Q: What does DFT (PBE) give for TiCu (Pmma)?
A: The V/N is 14.4 Å^3/atom.
In the lab, TiCu (P4/mmm) shows a volume of 14.08 Å³/atom (diffraction).

Q: What does PW91 give for C15 SrIr₂ (under biaxial strain of +1% in the (001) plane)?
A: The V/N is 19.6 Å^3/atom.

Q: What does MEAM (force field) give for Mn₃Fe₅ (Cmm2, #35)?
A: The V/N is 11.9 Å^3/atom.

Task: estimate the DFT (PBEsol) result for TiCo (Pm3̄m, #221).
Answer: V/N 12.7 Å^3/atom